DFT results

Task: estimate the DFT (r2SCAN) result for Cu$_2$ZnPbSe$_3$Te [Cm].
Answer: density of states within about 0.2 eV of the Fermi level 0.283 states/eV per atom

Q: What does hybrid DFT (HSE06) give for Ag2CuRu2 [I4/mmm]?
A: The density of states within about 0.2 eV of the Fermi level is 0.588 states/eV per atom.

Task: estimate the DFT (r2SCAN) result for FePt [R$\bar{3}$m].
Answer: density of states within about 0.2 eV of the Fermi level 0.797 states/eV per atom, mean Fermi velocity 4.535 10⁵ m/s, spin polarisation near the Fermi level -59.83 %, largest spin moment on one atom 3.140 μB and energy relative to the P4/mmm structure 148.3 meV/atom
Experimentally, FePt (CuAuI type, P4/mmm) has an ordered moment of 2.8 μB (for Fe, 300 K, ordered, moment parallel to c, neutron diffraction).

Q: What does DFT (LDA) give for Sc3Co2Zn [P4/mmm] (remark: not the ground state; doubtful)?
A: The density of states within about 0.2 eV of the Fermi level is 0.634 states/eV per atom.

Q: What does DFT (r2SCAN) give for Ta$_3$VCo$_2$ [Fmm2] (+0.5% uniaxial strain along [001])?
A: The density of states within about 0.2 eV of the Fermi level is 0.891 states/eV per atom, the energy relative to the unstrained cell is 0.199 meV/atom and the uniaxial stress, positive in tension is 0.879 GPa.

Task: estimate the DFT (PBEsol) result for U$_2$PtC$_2$ [I4/mmm].
Answer: density of states within about 0.2 eV of the Fermi level 1.770 states/eV per atom, spin polarisation near the Fermi level 65.64 %, shear modulus (Hill average) 55.39 GPa, Young's modulus (Hill average) 151.2 GPa, elastic constant C11 231.2 GPa and elastic constant C12 174.3 GPa

Task: estimate the MS-PBEl result for LuGe [Cmcm] (on the lattice of YGe).
Answer: density of states within about 0.2 eV of the Fermi level 0.463 states/eV per atom and mean Fermi velocity 5.183 10⁵ m/s

Task: estimate the DFT (r2SCAN) result for Mg3VNi4 [R-3m].
Answer: density of states within about 0.2 eV of the Fermi level 0.744 states/eV per atom

Task: estimate the DFT (LDA) result for CaCo$_2$As$_2$ [I4/mmm].
Answer: density of states within about 0.2 eV of the Fermi level 0.668 states/eV per atom, spin polarisation near the Fermi level 3.30 % and largest spin moment on one atom 0.575 μB
In experiments on it, the ordered moment is 0.37 μB (for Co, 10 K, saturation magnetisation).

Q: What does DFT (r2SCAN) give for Zr4O2SbS [P-6m2] (+2.25% shear strain between [0001] and [1-100])?
A: The density of states within about 0.2 eV of the Fermi level is 0.485 states/eV per atom, the energy relative to the unstrained cell is 1.944 meV/atom and the shear stress is 1.712 GPa.

Task: estimate the DFT (LDA) result for CaCoPdGe$_2$ [I$\bar{4}$m2].
Answer: density of states within about 0.2 eV of the Fermi level 0.677 states/eV per atom, spin polarisation near the Fermi level -4.59 % and largest spin moment on one atom 0.616 μB

Task: estimate the HSE12s result for BaIrO$_2$ [Cmcm].
Answer: density of states within about 0.2 eV of the Fermi level 0.362 states/eV per atom

Q: What does SCAN give for NiAs-type ZrTe [P63/mmc]?
A: The density of states within about 0.2 eV of the Fermi level is 0.313 states/eV per atom and the energy relative to the P-6m2 structure is 75.58 meV/atom.

Q: What does r2SCAN+D3(BJ)-ATM give for SrCuAsF [P4/nmm]?
A: The density of states within about 0.2 eV of the Fermi level is 0.352 states/eV per atom.

Task: estimate the DFT (PBEsol) result for Ag$_2$Au$_6$GeSb [C2].
Answer: density of states within about 0.2 eV of the Fermi level 0.256 states/eV per atom

Task: estimate the DFT (r2SCAN) result for LaPt [P63/mmc].
Answer: density of states within about 0.2 eV of the Fermi level 0.544 states/eV per atom and mean Fermi velocity 5.561 10⁵ m/s

Task: estimate the hybrid DFT (HSE06) result for CaYIr2Ga [Imm2].
Answer: density of states within about 0.2 eV of the Fermi level 0.424 states/eV per atom, shear modulus (Hill average) 44.72 GPa, Young's modulus (Hill average) 118.8 GPa, Poisson's ratio (Hill average) 0.329, longitudinal speed of sound in a polycrystal 4.270 km/s and transverse speed of sound in a polycrystal 2.158 km/s

Q: What does vdW-DF3-opt2 give for AlB$_3$N$_3$P [Amm2]?
A: The density of states within about 0.2 eV of the Fermi level is 0.172 states/eV per atom.

Q: What does DFT (r2SCAN) give for PtCuAl$_2$ [Imm2]?
A: The density of states within about 0.2 eV of the Fermi level is 0.341 states/eV per atom and the mean Fermi velocity is 7.670 10⁵ m/s.

Task: estimate the hybrid DFT (HSE06) result for Ti$_2$GaN [R$\bar{3}$m].
Answer: density of states within about 0.2 eV of the Fermi level 0.294 states/eV per atom, mean Fermi velocity 4.350 10⁵ m/s, shear modulus (Hill average) 115.3 GPa, Young's modulus (Hill average) 283.6 GPa, elastic constant C11 359.9 GPa and elastic constant C12 78.55 GPa

Q: What does optB86b-vdW give for MnGeTe$_4$ [C2/m]?
A: The density of states within about 0.2 eV of the Fermi level is 0.590 states/eV per atom, the spin polarisation near the Fermi level is 1.87 % and the largest spin moment on one atom is 2.882 μB.

Task: estimate the OFR2 result for Mg$_2$Y$_3$ [P4/mmm] (at 6 GPa).
Answer: density of states within about 0.2 eV of the Fermi level 1.193 states/eV per atom

Task: estimate the DFT (LDA) result for Ga$_7$Bi$_2$ [P$\bar{3}$1m].
Answer: density of states within about 0.2 eV of the Fermi level 0.454 states/eV per atom

Task: estimate the DFT (r2SCAN) result for Co$_2$Pt$_5$Ni$_3$ [C2/m] (+0.8% biaxial strain in the (001) plane).
Answer: density of states within about 0.2 eV of the Fermi level 0.860 states/eV per atom, spin polarisation near the Fermi level -62.16 % and largest spin moment on one atom 2.171 μB

Task: estimate the r2SCAN+rVV10 result for WIr [Cmmm] (+4.5% shear strain between [001] and [100]).
Answer: density of states within about 0.2 eV of the Fermi level 0.703 states/eV per atom and mean Fermi velocity 4.103 10⁵ m/s

Q: What does LAK give for Hf4Ru2NiGa [R-3m]?
A: The density of states within about 0.2 eV of the Fermi level is 0.646 states/eV per atom.

Q: What does DFT (PBEsol) give for Hf6PtAl2 [P-62m] (+0.8% uniaxial strain along [1-100])?
A: The density of states within about 0.2 eV of the Fermi level is 0.866 states/eV per atom, the energy relative to the unstrained cell is 0.589 meV/atom and the uniaxial stress, positive in tension is 1.276 GPa.

Q: What does DFT (PBEsol) give for CuZr [Pm$\bar{3}$m]?
A: The density of states within about 0.2 eV of the Fermi level is 1.361 states/eV per atom, the mean Fermi velocity is 2.986 10⁵ m/s and the energy relative to the Cm structure is 31.59 meV/atom.

Task: estimate the rSCAN result for Hf$_3$TiN$_2$ [Amm2].
Answer: density of states within about 0.2 eV of the Fermi level 0.418 states/eV per atom

Q: What does optB86b-vdW give for SiMnSe$_4$ [C2/m] (-1% biaxial strain in the (100) plane)?
A: The density of states within about 0.2 eV of the Fermi level is 0.258 states/eV per atom, the spin polarisation near the Fermi level is -6.46 % and the largest spin moment on one atom is 2.857 μB.

Task: estimate the WC result for Sc$_2$SiSe [R$\bar{3}$m].
Answer: density of states within about 0.2 eV of the Fermi level 0.250 states/eV per atom and mean Fermi velocity 4.900 10⁵ m/s

Task: estimate the DFT (PBEsol) result for β-MnB (-0.75% uniaxial strain along [010]).
Answer: density of states within about 0.2 eV of the Fermi level 0.608 states/eV per atom, spin polarisation near the Fermi level 32.78 %, largest spin moment on one atom 1.823 μB, energy relative to the unstrained cell 0.650 meV/atom and uniaxial stress, positive in tension -3.357 GPa